Simulation summary

When PbB₂HfSe₆ in R3̄ is calculated with DFT-LDA, the V/N is 24 Å³ per atom. We ran r²SCAN on PtTa in P4/mmm and found that its density of states N(E) averaged over approximately E_F ± 0.4 eV is 0.535 states/eV per atom and its highest zone-center phonon frequency of the computed cell is 200.8 cm-1. When zincblende zinc sulfide in F4̄3m (-1% equibiaxial strain in (110)) is calculated with MS-PBEl, the V/N is 20 Å³ per atom. As measured, unstrained ZnS (F-43m) has a volume of 20.51 Å³/atom (diffraction). We ran PET-OMat-S (machine-learned potential) on L12 Pt₃Mn (+0.8% equibiaxial strain in (110)) (remark: without LO-TO splitting) and found that its highest Γ-point phonon frequency is 196 cm-1.